First-principles data

Crystal & Space group & System & Functional & Remark & Computed band gap [eV] & experimental value \\
\hline
tetragonal Ba₃Y₂O₅F₂ & I4/mmm & on the lattice of Ba3In2O5F2 & GGA-PBEsol & - & 3.16 & - \\
monoclinic ordered In₀.₇₅Ga₀.₂₅P₀.₅As₀.₅ & Cm & - & LDA & doubtful: the gap is so narrow that the bands may be crossed or inverted & 0.10 & - \\
monoclinic ordered Ta₀.₅Nb₁.₅Se₃ & Pm & -1% biaxial strain in the (001) plane & GFN1-xTB (tight binding) & - & 0.00 & - \\
rhombohedral GeBiSbTe₄ & R3m & -1.6% biaxial strain in the (0001) plane & rVV10 & doubtful: the gap is so narrow that the bands may be crossed or inverted & 0.05 & unstrained GeBiSbTe4 (trigonal, R-3m): band gap = 0.2 eV \\
tetragonal SbAlO₃ & P4mm & - & rev-vdW-DF2 & - & 1.12 & - \\
trigonal YScAlN₃ & P3m1 & - & GW (G0W0@PBE) & - & 1.03 & - \\
tetragonal IrCo₂Ni & P4/mmm & at 12 GPa & GGA-PBEsol & - & 0.00 & - \\
2H-WS₂ & P6₃/mmc & -0.75% uniaxial strain along [11-20] & GW (G0W0@PBE) & - & 1.50 & unstrained WS2 (layer-type, P63/mmc): band gap = 1.35 eV \\
rhombohedral MoSeTe & R3m & - & GW (G0W0@PBEsol) & - & 0.85 & - \\
anatase-type SnO₂ & I4₁/amd & - & PBE0@PBE & - & 3.62 & SnO2 (tetragonal): band gap = 3.6 eV (bulk value) \\
monoclinic ordered IrPdGe₀.₂₅Si₁.₇₅ & Pm & +3% shear strain between [010] and [001] & SCAN & - & 0.00 & - \\
La3Pt2 & R-3 & - & SCAN & - & 0.00 & - \\
hexagonal KCaCO₃F & P6̄m2 & -3.6% biaxial strain in the (0001) plane & HSE06@PBE & - & 6.27 & - \\
tetragonal ZnSnSb₂ & I4̄2d & - & r²SCAN & - & 0.16 & band gap = 0.4 eV \\
tetragonal LaSi₂NbO₈ & I4̄m2 & +1.6% biaxial strain in the (100) plane & HSE06@PBE & - & 4.10 & - \\
Cd3HgSe4 & R-3m & - & LDA & - & 0.00 & - \\